Calculated properties

Crystal  Symmetry  Case  experiment  Functional  Remark  Result
HfAgGa  P$\bar{6}$m2  lattice parameters set to HfPdGa values  -  MS2  -  density of states within about 0.2 eV of the Fermi energy 0.545 states/eV per atom; ⟨v$_F$⟩ 4.691 10⁵ m/s
TaWCN  P$\bar{6}$m2  -  -  WC  -  density of states within about 0.2 eV of the Fermi energy 0.179 states/eV per atom
VB$_2$  R$\bar{3}$m  +0.8% uniaxial deformation along [0001]  -  HSE06 hybrid DFT  -  density of states within about 0.2 eV of the Fermi energy 0.139 states/eV per atom; E$_{strain}$ 0.961 meV atom⁻¹; σ (uniaxial, tension positive) 4.606 GPa
CaNi$_3$Zn$_2$  P6/mmm  -  -  GGA-PBEsol  -  density of states within about 0.2 eV of the Fermi energy 0.564 states/eV per atom; G$_{Hill}$ 61.98 GPa; isotropic Young's modulus in the Voigt–Reuss–Hill (VRH) scheme 158.1 GPa; c$_{11}$ 179.6 GPa; c$_{12}$ 63.22 GPa; c$_{13}$ 87.67 GPa
SrZrCu$_2$Zn$_2$  P$\bar{3}$m1  lattice parameters set to SrZrPt$_2$Zn$_2$ values  -  r²SCAN+SOC  -  density of states within about 0.2 eV of the Fermi energy 0.670 states/eV per atom
TiNbCN  I-4m2  -  -  vdW-DF3-opt1  -  density of states within about 0.2 eV of the Fermi energy 0.369 states/eV per atom
La$_2$RhC  Immm  -  -  optB88-vdW  -  density of states within about 0.2 eV of the Fermi energy 0.887 states/eV per atom; ⟨v$_F$⟩ 3.015 10⁵ m/s
YV2Ga2  I4/mmm  at 15 GPa  -  GGA-PBEsol  -  density of states within about 0.2 eV of the Fermi energy 0.904 states/eV per atom
AgCuAl$_2$  Cmme  -  -  DFT-LDA  -  density of states within about 0.2 eV of the Fermi energy 0.301 states/eV per atom
Ba$_2$P  I4$_1$/amd  lattice parameters set to Sr$_2$P values  -  GGA-PBEsol  -  density of states within about 0.2 eV of the Fermi energy 0.682 states/eV per atom; directionally averaged bare plasma frequency 2.437 eV; Drude plasma frequency for light polarized in the basal plane 2.676 eV; bare c-axis plasma frequency ω$_p$,c 1.867 eV; orientationally averaged ρλ figure of merit 32.86 10⁻¹⁶ Ω m²; basal-plane resistivity scaling figure of merit (ρ$_{0λ}$) 27.52 10⁻¹⁶ Ω m²
Ti$_2$SiC  R3m  -  -  vdW-DF2  -  density of states within about 0.2 eV of the Fermi energy 0.534 states/eV per atom; ⟨v$_F$⟩ 3.873 10⁵ m/s
Nb$_2$W$_5$  R$\bar{3}$m  -  -  GGA-PBEsol  -  density of states within about 0.2 eV of the Fermi energy 0.396 states/eV per atom
Zr$_2$S$_2$SeTe  P3m1  +1% isotropic strain within the (0001) plane  -  r²SCAN+D3(BJ)  -  density of states within about 0.2 eV of the Fermi energy 0.224 states/eV per atom; E$_{strain}$ 1.677 meV atom⁻¹; average in-plane normal stress (+ tensile, − compressive) 1.199 GPa
AuAgCu  I4mm  -  -  GGA-PBEsol  -  density of states within about 0.2 eV of the Fermi energy 0.289 states/eV per atom; ⟨v$_F$⟩ 10.63 10⁵ m/s; G$_{Hill}$ 34.20 GPa; isotropic Young's modulus in the Voigt–Reuss–Hill (VRH) scheme 95.36 GPa; c$_{11}$ 190.9 GPa; c$_{12}$ 118.9 GPa
MnTe  P4$_2$/mnm  -  MnTe (P63/mmc): ordered moment 4.35 μB (single crystal, for Mn, single-crystal neutron diffraction at 90 K)  DFT-LDA  not the ground state  density of states within about 0.2 eV of the Fermi energy 0.427 states/eV per atom; spin polarization near the Fermi level -59.05 %; maximum spin magnetic moment on a single atom 4.240 μB
hexagonal Pd$_2$Ge  P$\bar{6}$2m  -  -  SG4  -  density of states within about 0.2 eV of the Fermi energy 0.241 states/eV per atom